Simulation summary

At the r²SCAN level, Zr3Ti6SbO20 (P2) shows a V/N of 10.8 Å3/atom.
According to r²SCAN, Ni2TaLaSi2 (P63/mmc) has a theoretical density of 8.09 g/cc, a decomposition energy (negative if stable) of 6 meV/atom, an atomisation energy per atom of 5.82 eV atom⁻¹ and a DOS at E_F of 0.33 per eV per atom.
At the r²SCAN level, CoMnSi2(10-2) surface (P21) shows a work function of 4.47 eV.
According to HSE, Al2CdTe4 (Pmn21) has a calculated smallest valence-to-conduction band separation at the same k-point of 2.12 eV.
According to r²SCAN, an interstitial hydrogen atom in Ga2ZnZr (P4/mmm) has a binding energy E_b of one inserted H atom of -0.88 eV, a lattice volume expansion due to a single hydrogen interstitial of 4.7 Å^3 and a change in the cell's net magnetic moment due to a single hydrogen interstitial of 0.00 μB.
At the r2SCAN+U level, the (100) surface of Mn2Si(P2O7)2 (C2/c) shows an E_surf of 0.79 J/m².
At the G0W0 with spin-orbit coupling level, LaAuO (P4/nmm) shows a calculated band gap E_g of 0.64 eV.
At the r²SCAN level, Nd2O2S (neodymium oxysulfide) (P-3m1) shows a modulus of elasticity in shear of 60 GPa and a Young's modulus of elasticity of 154 GPa.
According to HSE, LaVO4 (Cmce) has a calculated band gap E_g of 4.65 eV. As measured, LaVO4 (monoclinic monazite, P21/c) has a band gap of 3.4 eV (powder, 300 K, diffuse reflectance).
According to HSE, BaSr3Ga2Nb2O12 (Ibam) has a calculated E_g^SOC of 4.80 eV.
According to r²SCAN, OsCeBa2O6 (Fm-3m) has a max. atomic moment of 0.98 μB, a J_s of 0.00 T and a FM stabilisation energy against the most favourable competing order of -19 meV per magnetic atom.
According to r2SCAN+rVV10, Bi2O6S (C2/c) has a modulus of elasticity in shear of 44 GPa and a Young's modulus of elasticity of 116 GPa.
At the r²SCAN level, K15NaZn8Ge8O33 (P1) shows a V/N of 15.0 Å3/atom.
According to the study of doping limits (r2SCAN, against HSE06's band edges), LiGeS (R-3m) has an E_F − E_V at the p-type doping limit of -0.23 eV and an n-type doping limit (E_CBM − E_F) of -0.73 eV.
According to r²SCAN, the (332) surface of Ni2B (I4/mcm) (no spin) has an E_surf of 2.54 J/m².
According to r²SCAN, InHf3N(111) surface (Pm-3m) has a work function of 4.47 eV.
According to r²SCAN, Pt2W4C3 (P63/mmc) has a net magnetization of 0.00 Bohr magnetons per atom.
At the HSE level, Nd2CuO4-type PdLa2O4 shows a calculated smallest valence-to-conduction band separation at the same k-point of 1.45 eV, a theoretical density of 7.22 g/cc and a decomposition energy (negative if stable) of 41 meV/atom. In experiments on it, the density is 7.177 g/cm³ (powder, X-ray).
According to r2SCAN+rVV10, In2PdLi (Fm-3m) has a modulus of elasticity in shear of 35 GPa and a Young's modulus of elasticity of 93 GPa.
According to r2SCAN+rVV10, SnZnAg2Te2S2 (Fmm2) has a theoretical density of 5.57 g/cc, a decomposition energy (negative if stable) of 114 meV/atom and an atomisation energy per atom of 3.13 eV atom⁻¹.
At the r²SCAN level, Ru9Ta16Ba (P4/nmm) (remark: the magnetic order is undecided) shows a net magnetization of 0.04 Bohr magnetons per atom.
According to HSE06+D3, W7Se2S28 (P1) has a V/N of 21.7 Å3/atom.
According to r²SCAN, Al3Fe2Ca (P6/mmm) has a theoretical density of 3.77 g/cc, a decomposition energy (negative if stable) of 108 meV/atom, an atomisation energy per atom of 3.89 eV atom⁻¹ and a DOS at E_F of 0.18 per eV per atom.
According to r²SCAN, Bi4Ca12SrSe2Br10 (I4/mmm) has a bulk modulus of 31 GPa.